NaBeAs (space group P4/nmm) by HSE06 -> unit-cell edge length a 3.879 Å, cell parameter along the c axis 6.856 Å, mass density 3.442 g cm⁻³, mean nearest-neighbour (NN) spacing 2.548 Å; vs lab value: NaBeAs (Ni2In type, P63/mmc): density = 3.16 g/cm³ (directly measured density)
Au3InBi (space group P3m1), +3% biaxial strain in the (0001) plane by r2SCAN -> unit-cell edge length a 4.792 Å, cell parameter along the c axis 5.965 Å, mass density 12.80 g cm⁻³, mean nearest-neighbour (NN) spacing 2.835 Å, distance from gold to the closest atom in its first coordination shell 2.812 Å, d_max from Au to its first coordination shell 3.726 Å
Li4HF3 (space group Pm-3m) by HSE06 -> unit-cell edge length a 4.012 Å, mass density 2.205 g cm⁻³, mean nearest-neighbour (NN) spacing 2.006 Å
Ti4Ru3Al (space group Pmmm) by r2SCAN -> unit-cell edge length a 3.113 Å, cell parameter along the b axis 4.361 Å, cell parameter along the c axis 8.702 Å, mass density 7.333 g cm⁻³, mean nearest-neighbour (NN) spacing 2.643 Å
Eu2Rh2Al8SiGe3 (space group I4mm) by PBEsol -> unit-cell edge length a 5.900 Å, cell parameter along the c axis 16.58 Å, mass density 5.589 g cm⁻³, mean nearest-neighbour (NN) spacing 2.560 Å, distance from silicon to the closest atom in its first coordination shell 2.384 Å, d_max from Si to its first coordination shell 2.582 Å
C16H4Cl4N4 (space group P-1), at 1 GPa by HSE06+D3 -> unit-cell edge length a 5.701 Å, cell parameter along the b axis 6.138 Å, cell parameter along the c axis 10.19 Å, mass density 1.917 g cm⁻³, mean nearest-neighbour (NN) spacing 1.313 Å, distance from chlorine to the closest atom in its first coordination shell 1.702 Å
Mn2FeAl3 (space group P4/mmm), -1% biaxial strain in the (001) plane by PBEsol -> unit-cell edge length a 2.816 Å, cell parameter along the c axis 9.138 Å, mass density 5.654 g cm⁻³, mean nearest-neighbour (NN) spacing 2.483 Å, distance from aluminum to the closest atom in its first coordination shell 2.427 Å, d_max from Al to its first coordination shell 3.181 Å
V2CrTe6 (space group C2/m) by r²SCAN+rVV10 -> unit-cell edge length a 14.36 Å, cell parameter along the b axis 3.717 Å, cell parameter along the c axis 9.144 Å, mass density 6.491 g cm⁻³, mean nearest-neighbour (NN) spacing 2.684 Å, angle β between the conventional lattice vectors a and c 105.5 degrees
InGa4As5 (space group Cm) by HSE06 -> unit-cell edge length a 13.51 Å, cell parameter along the b axis 4.071 Å, cell parameter along the c axis 9.984 Å, mass density 5.335 g cm⁻³, mean nearest-neighbour (NN) spacing 2.473 Å, angle β between the conventional lattice vectors a and c 119.4 degrees
Cu2Ga4S6IBr (space group P1), at 6 GPa by HSE06 -> unit-cell edge length a 6.349 Å, cell parameter along the b axis 7.249 Å, cell parameter along the c axis 7.443 Å, mass density 4.728 g cm⁻³, mean nearest-neighbour (NN) spacing 2.264 Å, distance from gallium to the closest atom in its first coordination shell 2.230 Å
YGaN2 (space group P3m1), at 3 GPa by r2SCAN -> unit-cell edge length a 3.508 Å, cell parameter along the c axis 5.451 Å, mass density 5.334 g cm⁻³, mean nearest-neighbour (NN) spacing 2.014 Å, average distance from the Y site to its 4 nearest neighbors 2.193 Å
K4Li2AlGaP4 (space group I222), -1.5% biaxial strain in the (001) plane by HSE06 -> unit-cell edge length a 6.035 Å, cell parameter along the b axis 6.037 Å, cell parameter along the c axis 14.97 Å, mass density 2.380 g cm⁻³, mean nearest-neighbour (NN) spacing 2.723 Å, distance from gallium to the closest atom in its first coordination shell 2.431 Å
Cr4NiGaC2 (space group P-6m2), +1.5% uniaxial strain along [11-20] by r2SCAN -> unit-cell edge length a 2.829 Å, cell parameter along the c axis 12.18 Å, mass density 7.025 g cm⁻³, mean nearest-neighbour (NN) spacing 2.098 Å, distance from nickel to the closest atom in its first coordination shell 2.530 Å, d_max from Ni to its first coordination shell 2.867 Å
In2GaAs3 (space group C2/m), at 4 GPa by PBEsol -> unit-cell edge length a 5.674 Å, cell parameter along the b axis 5.436 Å, cell parameter along the c axis 15.82 Å, mass density 7.134 g cm⁻³, mean nearest-neighbour (NN) spacing 2.628 Å, distance from indium to the closest atom in its first coordination shell 2.718 Å
NaLiV3O7 (space group Fmmm) by PBE+U -> unit-cell edge length a 5.807 Å, cell parameter along the b axis 11.50 Å, cell parameter along the c axis 15.98 Å
C6H4ClNO (space group P21), +2% biaxial strain in the (100) plane by r²SCAN+D3(BJ) -> unit-cell edge length a 7.118 Å, cell parameter along the b axis 3.811 Å, cell parameter along the c axis 11.63 Å, mass density 1.524 g cm⁻³, mean nearest-neighbour (NN) spacing 1.201 Å, distance from nitrogen to the closest atom in its first coordination shell 1.220 Å
Cu2ZnSiSe2Te2 (space group C2) by PBEsol -> unit-cell edge length a 12.67 Å, cell parameter along the b axis 5.731 Å, cell parameter along the c axis 5.712 Å, mass density 5.645 g cm⁻³, mean nearest-neighbour (NN) spacing 2.415 Å, angle β between the conventional lattice vectors a and c 116.0 degrees
Si13C (space group Imm2), at 20 GPa by r2SCAN -> unit-cell edge length a 3.535 Å, cell parameter along the b axis 25.25 Å, cell parameter along the c axis 5.013 Å, mass density 2.800 g cm⁻³, mean nearest-neighbour (NN) spacing 2.129 Å, distance from silicon to the closest atom in its first coordination shell 1.855 Å
RbPbCl3 (space group R-3c) by HSE06 -> unit-cell edge length a 7.977 Å, cell parameter along the c axis 18.99 Å, mass density 3.798 g cm⁻³, mean nearest-neighbour (NN) spacing 2.962 Å, shortest Pb nearest-neighbor distance 2.879 Å
C18H10F3NO6S4 (space group P-1), at 2 GPa by rVV10 -> unit-cell edge length a 7.709 Å, cell parameter along the b axis 7.666 Å, cell parameter along the c axis 16.14 Å, mass density 1.993 g cm⁻³, mean nearest-neighbour (NN) spacing 1.278 Å, distance from oxygen to the closest atom in its first coordination shell 1.222 Å; vs lab value: C18H10F3NO6S4 (P-1): a = 7.893, b = 8.096, c = 16.569 Å (single crystal, 300 K, single-crystal X-ray diffraction, on the paper's own axes)
TaRuCo2 (space group I4/mmm) by PBEsol -> unit-cell edge length a 3.692 Å, cell parameter along the c axis 7.364 Å, mass density 13.23 g cm⁻³, mean nearest-neighbour (NN) spacing 2.607 Å
Mn2TiS4 (space group Cm), +0.8% biaxial strain in the (001) plane by r2SCAN -> unit-cell edge length a 13.28 Å, cell parameter along the b axis 3.567 Å, cell parameter along the c axis 6.259 Å, mass density 3.611 g cm⁻³, mean nearest-neighbour (NN) spacing 2.452 Å, distance from sulfur to the closest atom in its first coordination shell 2.408 Å
In3NAs2 (space group P3m1), at 1 GPa by r2SCAN -> unit-cell edge length a 4.032 Å, cell parameter along the c axis 20.08 Å, mass density 5.972 g cm⁻³, mean nearest-neighbour (NN) spacing 2.397 Å, distance from indium to the closest atom in its first coordination shell 2.157 Å, d_max from In to its first coordination shell 2.635 Å
Na6AsPS8 (space group Pm) by r2SCAN -> unit-cell edge length a 6.742 Å, cell parameter along the b axis 8.497 Å, cell parameter along the c axis 7.323 Å, mass density 1.981 g cm⁻³, mean nearest-neighbour (NN) spacing 2.328 Å, angle β between the conventional lattice vectors a and c 90.45 degrees
Pb3SnSe3Te (space group Amm2) by r2SCAN -> unit-cell edge length a 4.404 Å, cell parameter along the b axis 12.48 Å, cell parameter along the c axis 8.805 Å, mass density 7.583 g cm⁻³
KInP2S7 (space group C2), at 0.5 GPa by r2SCAN -> unit-cell edge length a 8.764 Å, cell parameter along the b axis 10.03 Å, cell parameter along the c axis 6.316 Å, mass density 2.661 g cm⁻³, mean nearest-neighbour (NN) spacing 2.205 Å, distance from potassium to the closest atom in its first coordination shell 3.372 Å; vs lab value: KInP2S7 (C2): a = 8.751, b = 9.969 Å (X-ray diffraction, on the paper's own axes); KInP2S7 (phase not stated) at ambient pressure: density = 2.686 g/cm³ (single crystal, calculated from X-ray cell)
W (space group Fd-3m) by r2SCAN -> unit-cell edge length a 7.359 Å, mass density 18.38 g cm⁻³, mean nearest-neighbour (NN) spacing 2.752 Å, distance from tungsten to the closest atom in its first coordination shell 2.602 Å, d_max from W to its first coordination shell 3.187 Å; vs lab value: W (Im-3m): density = 19.3 g/cm³ (bulk)
InAl2GaP3Sb (space group Pm) by HSE06 -> unit-cell edge length a 7.027 Å, cell parameter along the b axis 4.063 Å, cell parameter along the c axis 7.053 Å, mass density 3.965 g cm⁻³, mean nearest-neighbour (NN) spacing 2.427 Å
Al5SiS4 (space group I4/m), at 12 GPa by PBEsol -> unit-cell edge length a 7.810 Å, cell parameter along the c axis 4.919 Å, mass density 3.224 g cm⁻³, mean nearest-neighbour (NN) spacing 2.441 Å, distance from aluminum to the closest atom in its first coordination shell 2.433 Å, d_max from Al to its first coordination shell 2.511 Å
ordered TiIn0.8Ga0.2 (space group P4/mmm), +3% uniaxial strain along [110] by r2SCAN -> unit-cell edge length a 2.977 Å, cell parameter along the c axis 20.86 Å, mass density 6.907 g cm⁻³, mean nearest-neighbour (NN) spacing 2.903 Å, distance from titanium to the closest atom in its first coordination shell 2.745 Å, d_max from Ti to its first coordination shell 3.068 Å
alpha-N (space group Pa-3), at 0.5 GPa by HSE06+D3 (remark: doubtful: the pseudopotential, basis or grid may have caused an error) -> unit-cell edge length a 5.392 Å, mass density 1.187 g cm⁻³, ΔV/V0 -8.099 %; vs lab value: N (α, Pa-3) at ambient pressure: a = 5.661 Å (below -237.6 °C); N2 (α (cubic), Pa-3) at ambient pressure: density = 1.0265 g/cm³ (low temperature)
TeSe2 (space group C2) by r²SCAN+D3(BJ) -> unit-cell edge length a 7.645 Å, cell parameter along the b axis 4.273 Å, cell parameter along the c axis 5.329 Å, mass density 5.449 g cm⁻³, mean nearest-neighbour (NN) spacing 2.482 Å, angle β between the conventional lattice vectors a and c 91.14 degrees